{"compound": "KNaCu2S2", "space_group": "Cm", "method": "r2SCAN", "unit cell dimension a [Å]": 7.876, "b-axis lattice constant [Å]": 17.79, "c [Å]": 3.912, "crystallographic density Dx [g/cm^3]": 3.537, "mean distance to the closest neighbouring atom [Å]": 2.527}
{"compound": "Ta4VWMn2", "space_group": "P4/mmm", "system": "+3% biaxial strain in the (001) plane", "method": "r2SCAN", "unit cell dimension a [Å]": 3.205, "c [Å]": 12.32, "crystallographic density Dx [g/cm^3]": 14.02, "mean distance to the closest neighbouring atom [Å]": 2.725, "shortest Mn–X distance (X in the first shell) [Å]": 2.707, "maximum distance from Mn to its first-shell neighbors [Å]": 2.716}
{"compound": "Nb2ZrSeTe5", "space_group": "P3m1", "method": "r²SCAN+D3(BJ)", "unit cell dimension a [Å]": 3.732, "c [Å]": 20.13, "crystallographic density Dx [g/cm^3]": 6.797, "mean distance to the closest neighbouring atom [Å]": 2.788, "shortest Nb–X distance (X in the first shell) [Å]": 2.630, "maximum distance from Nb to its first-shell neighbors [Å]": 2.823}
{"compound": "arsenic dioxide", "space_group": "Pmna", "system": "pressurized to 1.5 GPa", "method": "r²SCAN+D3(BJ)", "unit cell dimension a [Å]": 5.928, "b-axis lattice constant [Å]": 4.882, "c [Å]": 5.251, "crystallographic density Dx [g/cm^3]": 4.673, "mean distance to the closest neighbouring atom [Å]": 1.786, "shortest As–X distance (X in the first shell) [Å]": 1.779}
{"compound": "VMo2S4", "space_group": "C2/m", "system": "+1.2% uniaxial strain along [001]", "method": "PBEsol", "unit cell dimension a [Å]": 12.50, "b-axis lattice constant [Å]": 3.146, "c [Å]": 6.030, "crystallographic density Dx [g/cm^3]": 5.713, "mean distance to the closest neighbouring atom [Å]": 2.373, "shortest S–X distance (X in the first shell) [Å]": 2.365}
{"compound": "Ca3STe2", "space_group": "P-3m1", "method": "HSE06", "unit cell dimension a [Å]": 4.338, "c [Å]": 10.71, "crystallographic density Dx [g/cm^3]": 3.875, "mean distance to the closest neighbouring atom [Å]": 3.046}
{"compound": "C14H16Cl2N2O6", "space_group": "P-1", "system": "pressurized to 2 GPa", "experiment": "C14H16Cl2N2O6 (P-1): a = 4.966, b = 7.477, c = 11.845 Å (single crystal, 180 K, single-crystal X-ray diffraction, on the paper's own axes)", "method": "r²SCAN+D3(BJ)", "unit cell dimension a [Å]": 4.823, "b-axis lattice constant [Å]": 6.725, "c [Å]": 11.45, "crystallographic density Dx [g/cm^3]": 1.864, "mean distance to the closest neighbouring atom [Å]": 1.161, "shortest N–X distance (X in the first shell) [Å]": 1.018}
{"compound": "Hf5S2Se6Te2", "space_group": "P3m1", "method": "r²SCAN+D3(BJ)", "unit cell dimension a [Å]": 3.756, "c [Å]": 31.35, "crystallographic density Dx [g/cm^3]": 7.308, "mean distance to the closest neighbouring atom [Å]": 2.656, "shortest Te–X distance (X in the first shell) [Å]": 2.865, "maximum distance from Te to its first-shell neighbors [Å]": 2.875}
{"compound": "Ba3Mg3CdAu4", "space_group": "Cm", "method": "PBEsol", "unit cell dimension a [Å]": 17.55, "b-axis lattice constant [Å]": 4.490, "c [Å]": 8.270, "crystallographic density Dx [g/cm^3]": 7.971, "mean distance to the closest neighbouring atom [Å]": 2.964, "angle between the a and c axes of the conventional cell [°]": 117.7}
{"compound": "HfZr2TaSe8", "space_group": "P2/m", "system": "uniaxial [100] strain of +0.8%", "method": "r²SCAN+D3(BJ)", "unit cell dimension a [Å]": 6.457, "b-axis lattice constant [Å]": 3.684, "c [Å]": 12.37, "crystallographic density Dx [g/cm^3]": 6.621, "mean distance to the closest neighbouring atom [Å]": 2.642, "shortest Se–X distance (X in the first shell) [Å]": 2.611}
{"compound": "Hg2Zn5S7", "space_group": "I-4m2", "system": "-1% equibiaxial strain in (001)", "method": "HSE06", "unit cell dimension a [Å]": 3.877, "c [Å]": 39.81, "crystallographic density Dx [g/cm^3]": 5.285, "mean distance to the closest neighbouring atom [Å]": 2.392, "shortest S–X distance (X in the first shell) [Å]": 2.349, "maximum distance from S to its first-shell neighbors [Å]": 2.538}
{"compound": "K2CdSiTe4", "space_group": "I-42m", "system": "+2% equibiaxial strain in (110)", "method": "HSE06", "unit cell dimension a [Å]": 8.705, "c [Å]": 7.387, "crystallographic density Dx [g/cm^3]": 4.328, "mean distance to the closest neighbouring atom [Å]": 2.853, "shortest Cd–X distance (X in the first shell) [Å]": 2.891, "maximum distance from Cd to its first-shell neighbors [Å]": 2.898}
{"compound": "Co4CuSe8", "space_group": "F-43m", "system": "-1% equibiaxial strain in (111)", "method": "r2SCAN", "unit cell dimension a [Å]": 9.851, "crystallographic density Dx [g/cm^3]": 6.470, "mean distance to the closest neighbouring atom [Å]": 2.337, "shortest Se–X distance (X in the first shell) [Å]": 2.328, "maximum distance from Se to its first-shell neighbors [Å]": 2.387, "out-of-plane strain ε⊥ for the (111) orientation [%]": 1.207}
{"compound": "cubic BaVO3", "system": "uniaxial [111] strain of +3%", "experiment": "unstrained BaVO3 (Pm-3m): a = 3.943 Å (295 K, Rietveld analysis of diffraction data)", "method": "PBEsol", "unit cell dimension a [Å]": 3.922, "crystallographic density Dx [g/cm^3]": 6.508, "mean distance to the closest neighbouring atom [Å]": 2.117, "shortest Ba–X distance (X in the first shell) [Å]": 2.740, "maximum distance from Ba to its first-shell neighbors [Å]": 2.806, "mean lateral strain ε_lat [%]": -0.604}
{"compound": "SnBr2I2", "space_group": "C2/c", "system": "pressurized to 1 GPa", "experiment": "SnBr2I2 (phase not stated) at ambient pressure: density 3.631 g/cm³ (288 K)", "method": "r²SCAN+D3(BJ)", "unit cell dimension a [Å]": 13.04, "b-axis lattice constant [Å]": 5.771, "c [Å]": 11.09, "crystallographic density Dx [g/cm^3]": 4.726, "mean distance to the closest neighbouring atom [Å]": 2.548, "shortest Sn–X distance (X in the first shell) [Å]": 2.473}
{"compound": "UPd2Ge2", "space_group": "I4/mmm", "experiment": "a = 4.2, c = 10.23 Å (ThCr2Si2 type)", "method": "PBEsol", "unit cell dimension a [Å]": 4.086, "c [Å]": 10.49, "crystallographic density Dx [g/cm^3]": 11.31, "mean distance to the closest neighbouring atom [Å]": 2.578}
{"compound": "Eu2H3Br", "space_group": "P-3m1", "method": "PBEsol", "unit cell dimension a [Å]": 3.965, "c [Å]": 6.881, "crystallographic density Dx [g/cm^3]": 6.858, "mean distance to the closest neighbouring atom [Å]": 2.477}
{"compound": "TiTa2W4", "space_group": "C2/m", "method": "r2SCAN", "unit cell dimension a [Å]": 10.14, "b-axis lattice constant [Å]": 3.200, "c [Å]": 7.200, "crystallographic density Dx [g/cm^3]": 16.43, "mean distance to the closest neighbouring atom [Å]": 2.754, "angle between the a and c axes of the conventional cell [°]": 97.57}
{"compound": "La4NiO8", "space_group": "Cmmm", "system": "-0.5% uniaxial strain along [001]", "method": "r2SCAN", "unit cell dimension a [Å]": 5.312, "b-axis lattice constant [Å]": 12.72, "c [Å]": 5.281, "crystallographic density Dx [g/cm^3]": 6.907, "mean distance to the closest neighbouring atom [Å]": 2.094, "shortest Ni–X distance (X in the first shell) [Å]": 1.827}
{"compound": "wurtz-stannite Cu2HgSiSe4", "experiment": "density 6.248 g/cm³ (wurtz-stannite, 300 K, X-ray)", "method": "r2SCAN", "unit cell dimension a [Å]": 8.047, "b-axis lattice constant [Å]": 6.806, "c [Å]": 6.592, "crystallographic density Dx [g/cm^3]": 6.178, "mean distance to the closest neighbouring atom [Å]": 2.373}
{"compound": "Zr3GeO8", "space_group": "I-42m", "system": "uniaxial [001] strain of -1.6%", "experiment": "unstrained Zr3GeO8 (I-42m): a = 5.005, c = 10.452 Å (diffraction)", "method": "HSE06", "unit cell dimension a [Å]": 5.019, "c [Å]": 10.29, "crystallographic density Dx [g/cm^3]": 6.078, "mean distance to the closest neighbouring atom [Å]": 1.939, "shortest Zr–X distance (X in the first shell) [Å]": 2.044, "maximum distance from Zr to its first-shell neighbors [Å]": 2.242}
{"compound": "lead(II) oxide", "space_group": "P63mc", "experiment": "PbO (phase not stated): density 9.53 g/cm³", "method": "r²SCAN+rVV10", "unit cell dimension a [Å]": 3.994, "c [Å]": 12.15, "crystallographic density Dx [g/cm^3]": 8.832, "mean distance to the closest neighbouring atom [Å]": 2.251}
{"compound": "In3Ga5Se5S3", "space_group": "P3m1", "system": "pressurized to 1 GPa", "method": "HSE06+D3", "unit cell dimension a [Å]": 3.774, "c [Å]": 32.02, "crystallographic density Dx [g/cm^3]": 4.979, "mean distance to the closest neighbouring atom [Å]": 2.469, "shortest S–X distance (X in the first shell) [Å]": 2.383, "maximum distance from S to its first-shell neighbors [Å]": 2.489}
{"compound": "Cd3Zn5Te8", "space_group": "R3m", "system": "at 3 GPa", "method": "r2SCAN", "unit cell dimension a [Å]": 4.342, "c [Å]": 86.01, "crystallographic density Dx [g/cm^3]": 5.979, "mean distance to the closest neighbouring atom [Å]": 2.640, "shortest Te–X distance (X in the first shell) [Å]": 2.597, "maximum distance from Te to its first-shell neighbors [Å]": 2.765}